First-principles data

According to DFT-HSE06, Ba2CrOsO6 (P-6m2) has a largest atomic moment of 2.34 μB and a magnetisation of 0.00 T. At the DFT-PBE level, SrB2O3F2 (P31m) shows a magnetic moment of 0.00 μB/atom. According to HSE06+D3, KPd2O3 (R-3m) has a volume of 15.9 Å³/atom. Experimentally, KPd2O3 (R-3m) has a volume of 16.66 Å³/atom (293 K, diffraction). At the DFT-r2SCAN level, Li5ON (P6_3/mmc) shows a magnetic moment of 0.00 μB/atom. According to r2SCAN+rVV10, AlSCl (R3m) has a formation energy of -1.47 eV/atom. According to DFT-r2SCAN, Eu6Pb2NF (Fm-3m) has a shear modulus of 33.3 GPa and a Young's modulus of 80 GPa. At the HSEsol level, K2MoCl4 (P4/mmm) shows a calculated band gap of 3.06 eV. At the r2SCAN+rVV10 level, La6Ge3I5 (C2/m) shows a density of 5.52 g/cm³, an energy above competing phases of -13 meV/atom, a cohesive energy of 4.65 eV/atom and a states at Fermi level of 0.23 per eV per atom. According to r2SCAN+U, RbVF3 (R-3m) has a largest atomic moment of 2.22 μB, a magnetisation of 0.00 T and a lead of parallel spins over the best other order of -103 meV per magnetic atom. According to PBEsol+DMFT at 600 K, CrNbVO6 (Cmmm) (double counting: following, kelvin: 600) has a magnetic ions' share of the states at the poorer edge of that gap of 76 %. According to DFT-PBE, RbVI3 (P6_3/mmc) has a volume of 39.2 Å³/atom. In the lab, RbVI3 (P63cm) shows a volume of 37.76 Å³/atom (diffraction). At the r2SCAN+rVV10 level, KPb2I5 (I4/mcm) shows a volume of 37.9 Å³/atom.